Crystal	Symmetry	Case	Functional	Remark	Result	experiment
Sr3MgIn	Cmcm	-	LDA	doubtful: it includes the strain energy of another functional's geometry	formation energy per atom -0.3 eV/atom	-
Ga5Al2As7	Imm2	neutral As antisite on the Ga site (AsGa) (site 3 of 3), pure-element reservoirs, 28-atom supercell	PBEsol	-	formation energy E_f 1.9 eV	-
Ag2Al2STe3	C2	-	HSE06	-	formation energy per atom -0.6 eV/atom	-
eta-AuSn4(010) surface	Ccce	t_film = 17.6 Å	SOGGA	doubtful: it includes the strain energy of another functional's geometry	specific surface energy 0.5 J m⁻²	-
NaBe4As3	P4/mmm	neutral H in an interstitial position (H_i), pure-element reservoirs, 64-atom supercell	PET-OMat-S (machine-learned potential)	-	formation energy E_f 2.2 eV	-
Mg4In3Ga	P4/mmm	-	HSE12	-	near-Fermi-level density of states (DOS, window half-width ≈ 0.2 eV) 0.305 states/eV per atom	-
Ba2TiSnO6	Fm-3m	Se substituting for O, 1 in 24	HSE06	-	computed largest eigenvalue gap in the neighborhood of the Fermi level 3.452 eV; computed energy gap between occupied and unoccupied states 3.452 eV	-
TiCoNi6	P4/mmm	-	LDA	-	near-Fermi-level density of states (DOS, window half-width ≈ 0.4 eV) 1.141 states/eV per atom; spin polarization near the Fermi level -49.44 %; largest single-site spin moment (m_max) 1.699 Bohr magnetons; magnetocrystalline anisotropy energy (positive for an easy axis) -0.044 meV per atom; volumetric magnetocrystalline anisotropy K_mc (positive for easy axis, negative for easy plane) -0.672 MJ/m³; M_orb for the most magnetic atomic species 0.129 Bohr magnetons	-
Hf4Bi2AsP	P-3m1	neutral Hf interstitial, 32-atom cell	LAK	-	near-Fermi-level density of states (DOS, window half-width ≈ 0.4 eV) 0.331 states/eV per atom	-
CaAlSiH(11-20) surface	P3m1	t_film = 10.3 Å	PBEsol	-	VBM depth below vacuum 4.3 eV	-
In5AlP4As2	Pm	neutral Al-on-P antisite (site 4 of 4), 24-atom cell, from the pure elements	optPBE-vdW	doubtful: it includes the strain energy of another functional's geometry	formation energy E_f 2.6 eV	-
VIrCuGa	-	(110)-oriented film, approximately 10 Å thick, with Mn on the outermost Cu sites	r²SCAN	-	near-Fermi-level density of states (DOS, window half-width ≈ 0.2 eV) 0.356 states/eV per atom; spin polarization near the Fermi level -24.55 %; largest single-site spin moment (m_max) 4.186 Bohr magnetons	-
B6P2AsSb3	P3m1	neutral P antisite on the As site (PAs), pure-element reservoirs, 48-atom supercell	HSE06	doubtful: it includes the strain energy of another functional's geometry	formation energy E_f -0.4 eV	-
Au3In4Sb2(100) surface	Immm	t_film = 9.3 Å	optB88-vdW	-	near-Fermi-level density of states (DOS, window half-width ≈ 0.2 eV) 0.369 states/eV per atom	-
La2MnNiO6	P2_1/c	neutral missing O atom (VO) (site 1 of 3), 40-atom simulation cell	CAM-B3LYP	-	computed largest eigenvalue gap in the neighborhood of the Fermi level 4.187 eV; computed energy gap between occupied and unoccupied states 4.187 eV; total spin moment per cell 20 Bohr magnetons; largest single-site spin moment (m_max) 3.328 Bohr magnetons	La2MnNiO6 (P21/c): optical gap 1.42 eV (assuming direct allowed transitions, at an unstated temperature, from a Tauc plot of absorption, on a polycrystal)
Ge9C	Cm	(010) surface, 5.8 Å film	r²SCAN	-	vacuum work function 5.0 eV	-